First-principles data

Q: What does r2SCAN give for the (0 1 0) Al2 As3 B1 surface (Imm2) (5.7 Å thick film)?
A: The electron affinity χ is 4.5 eV.

Q: What does r2SCAN give for substitutional N on the O site (N(O)) (next to 2 V and 1 W) in O4 V1 W1 (I41md) (4.17% N-doped)?
A: The electronic DOS in a window of about ±0.4 eV centered on the Fermi energy is 0.346 states/eV per atom.

Task: estimate the r2SCAN result for substitutional Cd on the Zn site (CdZn) in cubic ZnO2 (1/16 substitution).
Answer: ΔE_sub 0.9 eV

Q: What does LDA give for substitutional Li on the Ti site (LiTi) (12-fold site) in Se4 Ti5 (I4/m) (10% Li-doped)?
A: The electronic DOS in a window of about ±0.4 eV centered on the Fermi energy is 0.752 states/eV per atom.

Q: What does r²SCAN+D3(BJ)-ATM give for As1 Ta1 (P63/mmc)?
A: The atomic volume is 17 Å^3/atom.

Q: What does PBEsol give for Au4 Nb1 (I4/m) (remark: without LO-TO splitting)?
A: The highest phonon wavenumber at q = 0 (without LO–TO splitting) is 166 cm⁻¹.

Task: estimate the PBEsol result for a thin film exposing the (001) face of Rb (slab thickness of about 11 Å).
Answer: electron work function 2.2 eV

Q: What does r2SCAN give for the (1 1 0) Bi1 Ga2 P1 surface (I-42d) (4.2 Å thick film)?
A: The calculated minimum direct energy gap is 1.757 eV.

Task: estimate the r2SCAN result for SnGe5 (P21/m).
Answer: unit-cell parameter a 7.157 Å, b-axis lattice constant 4.121 Å, lattice parameter c 10.09 Å, mass per unit volume 5.379 g/cm^3, mean distance to the closest neighbouring atom 2.487 Å and lattice parameter β (conventional cell) 90.12 degrees

Task: estimate the r2SCAN result for Cl6 K2 S1 (C2/m).
Answer: shortest interatomic contact 2.322 Å

Q: What does r2SCAN give for the (10-11) surface of ilmenite-type ZnGeO3 (R-3) (8.2 Å film)?
A: The calculated band gap is 2.4 eV.

Q: What does r2SCAN give for Cd1 Pb3 Zr5 (P63/mcm)?
A: The ΔE_f is -0.4 eV per atom.

Q: What does r2SCAN give for the (10-10) surface of Hf4CN3 (P-3m1) (8.2 Å film)?
A: The electron work function is 3.6 eV.

Task: estimate the r2SCAN result for the (0 0 1) Ca1 O5 Se2 surface (C2/c) (13.4 Å thick film).
Answer: electron affinity χ 3.0 eV

Task: estimate the r²SCAN+D3(BJ) result for ordered HfSe0.5S1.5 (Pm).
Answer: electron band mass 0.51 m0

Task: estimate the PET-OMat-S (machine-learned potential) result for a neutral S vacancy (VS) (site 6 of 6) in S6 Se1 Zn7 (R3m) (42 atoms per supercell, pure elements as reference).
Answer: formation energy 3.6 eV

Q: What does LDA give for a two-dimensional (2D) nanosheet of Hf1 S4 Se2 Sn2 (C2/m) (1-layer) (remark: doubtful: the gap is so narrow that the bands may be inverted)?
A: The hole effective mass m_h* harmonically averaged over directions is 0.196 m0.

Q: What does PBEsol give for Cs2 Ge3 Te5 (C2/m)?
A: The ΔE_f is -0.4 eV per atom.

Task: estimate the HISS+SOC result for Mg2CdHgSe4 (Cm).
Answer: calculated band gap 2.1 eV

Q: What does TPSS give for NiAs-type ScTe?
A: The electronic DOS in a window of about ±0.4 eV centered on the Fermi energy is 0.801 states/eV per atom.

Q: What does PBEsol give for a neutral O vacancy (VO) (next to 2 H) in kieserite-type H2NiSeO5 (periodic cell with 36 atoms)?
A: The total magnetization of the cell is 8.001 Bohr magnetons, the maximum local spin moment is 1.573 Bohr magnetons and the median photon energy of the optical transitions is 6.220 eV.

Q: What does rev-vdW-DF2 give for a two-dimensional (2D) nanosheet of H1 I1 Se1 Zr1 (R3m) (2 monolayers) (remark: doubtful)?
A: The IP is 3.2 eV.

Task: estimate the HISS result for the (1 0 0) B2 Mn2 Zr1 surface (I4/mmm) (8.4 Å thick film).
Answer: calculated band gap 0.0 eV

Q: What does r2SCAN give for the (11-20) surface of BaInTeO6 (P312) (10.9 Å film)?
A: The γ_surf is 1.0 J/m2.

Q: What does HSE06 give for a neutral As vacancy (VAs) (site 4 of 4) in Al1 As4 In5 P2 (P3m1) (periodic cell with 48 atoms) (remark: doubtful)?
A: The total magnetization of the cell is 0.500 Bohr magnetons and the maximum local spin moment is 0.059 Bohr magnetons.

Q: What does r2SCAN give for Cu2 Fr1 Rb1 Te2 (Cm) (remark: doubtful)?
A: The hole effective mass m_h* harmonically averaged over directions is 0.453 m0.

Q: What does Stillinger-Weber (force field) give for Cd2 Hg2 S1 Se3 (Amm2)?
A: The polycrystalline shear wave velocity is 1.959 km/s and the Debye temperature (elastic) is 216.7 K.

Q: What does PET-OMat-S (machine-learned potential) give for O1 Se1 U1 (P4/nmm)?
A: The atomic volume is 18 Å^3/atom.
In experiments on it, the volume is 17.48 Å³/atom (113 K, diffraction).

Task: estimate the LDA result for the (1 0 0) As2 Rh2 Sr1 surface (I4/mmm) (8.1 Å thick film) (remark: doubtful: it includes the strain energy of another functional's geometry).
Answer: γ_surf 1.1 J/m2

Task: estimate the PBEsol result for the (1 1 0) ordered GaP0.5Sb0.5 surface (I-42d) (12.3 Å thick film).
Answer: electron affinity χ 4.1 eV

Task: estimate the MACE-MPA-0+D3(BJ) (machine-learned potential) result for a two-dimensional (2D) nanosheet of Bi2 Cu2 O2 S1 Se1 (P4mm) (3 monolayers).
Answer: energy of cleavage 2.3 J/m2

Q: What does optB86b-vdW give for substitutional Au on the Pd site (AuPd) in B2 PdAl (1/16 substitution)?
A: The electronic DOS in a window of about ±0.4 eV centered on the Fermi energy is 0.328 states/eV per atom.